DFT results

According to r2SCAN meta-GGA, SrAl<sub>2</sub>ThO<sub>6</sub> (strontium aluminum thorium oxide) in R32 has a volume of 10.7 Å³/atom. According to r²SCAN+rVV10, Ag1 Bi1 P2 S6 in R3 has a volume of 22.7 Å³/atom. Experimentally, Ag1 Bi1 P2 S6 (P-1) has a volume of 21.67 Å³/atom (293 K, diffraction). At the r2SCAN meta-GGA level, LuMnNi<sub>3</sub>Rh intermetallic in R3m shows a volume of 14.0 Å³/atom. According to r2SCAN meta-GGA, Ni<sub>3</sub>SnBiS<sub>2</sub> (nickel tin bismuth sulfide) in R-3m has a volume of 17.1 Å³/atom. According to r²SCAN+D4, tetragonal LuO(OH) has a volume of 9.8 Å³/atom. At the r²SCAN+U level, NaMnCl<sub>4</sub> (sodium manganese chloride) in Fdd2 shows a volume of 24.3 Å³/atom. According to r²SCAN+U, Li<sub>2</sub>NiTcO<sub>4</sub> (lithium nickel technetium oxide) in P2/m has a volume of 9.2 Å³/atom. According to r2SCAN meta-GGA, LuNi<sub>4</sub>Au intermetallic in F-43m has a volume of 13.4 Å³/atom. According to r2SCAN meta-GGA, Ba<sub>3</sub>BeS<sub>4</sub> (barium beryllium sulfide) in I-43m has a volume of 26.0 Å³/atom. According to GGA-PBEsol, Nb<sub>2</sub>O<sub>3</sub> (niobium oxide) in R-3c has a volume of 11.4 Å³/atom. According to GGA-PBE, V<sub>2</sub>BeB<sub>6</sub> (vanadium beryllium boride) in P6/mmm has a volume of 7.7 Å³/atom. At the r²SCAN+U level, Fe2IrO6 in Pnn2 shows a volume of 10.9 Å³/atom. According to r²SCAN+U, HgCrF<sub>6</sub> (mercury chromium fluoride) in R-3 has a volume of 13.5 Å³/atom. Experiment gives it a volume of 13.54 Å³/atom (diffraction). At the r²SCAN+U level, CsGaO<sub>2</sub> (cesium gallium oxide) in Ima2 (spin polarisation off) shows a volume of 17.9 Å³/atom. According to r2SCAN meta-GGA, LaC<sub>9</sub> (lanthanum carbide) in P-3m1 has a volume of 10.6 Å³/atom. At the r²SCAN+rVV10 level, As1 Ta2 Te2 in R-3m shows a volume of 23.1 Å³/atom.